cesium lead bromide (CsPbBr3) in R-3c, no. 167; HSE06; calculated direct band gap: 2.662 eV; E − E(Pnma): 1.69 meV/atom
intermetallic MgCoSn in P4/nmm, no. 129; PBEsol; theoretical density: 6.305 g cm⁻³; mean distance to the closest neighbouring atom: 2.616 Å; a-axis lattice constant: 4.129 Å; unit-cell parameter c: 6.238 Å; Sn-site bond length averaged over the 4 nearest neighbours: 2.563 Å
intermetallic V2FeCo in P4/mmm, no. 123; PBEsol; theoretical density: 7.813 g cm⁻³; mean distance to the closest neighbouring atom: 2.457 Å; a-axis lattice constant: 2.846 Å; unit-cell parameter c: 5.687 Å; V-site bond length averaged over the 8 nearest neighbours: 2.464 Å
ordered GaP0.5As0.5 in P-3m1, no. 164; TPSS; electronic density of states near the Fermi level (within about 0.4 eV): 0.377 states/eV per atom
Al7N5As2 in R3m, no. 160; HSE06; calculated E_g: 0.00 eV
strontium indium silicide (Sr2In6Si) in P-3m1, no. 164; r²SCAN; incompressibility: 43 GPa
intermetallic TaMoRuCo5 in Pmm2, no. 25; SevenNet-0 (machine-learned potential) (remark: without LO-TO splitting); maximum zone-center phonon frequency (no LO-TO splitting): 208 cm-1
Ta2WCo5 in Pmmm; SevenNet-0 (machine-learned potential); incompressibility: 221 GPa
ZrTi3S8 in C2/m; HSE06+D3; cell volume per atom: 20.9 Å3/atom
intermetallic Mn2Fe3Al in P4/mmm, no. 123; PBEsol+SOC; net magnetization: 0.85 Bohr magnetons per atom
rock-salt HfN, +2.4% uniaxial deformation along [111]; HSE06; calculated E_g: 0.00 eV; vs experimental value: unstrained HfN (Fm-3m): band gap 0 eV (a metal, no gap)
yttrium copper oxide (YCu2O4) in I41/a, no. 88, +3% equibiaxial strain in (001), other strain components zero; vdW-DF2 (remark: doubtful: the average over energy may be far from the value at the Fermi level itself, and can even change the other way); electronic density of states near the Fermi level (within about 0.4 eV): 0.382 states/eV per atom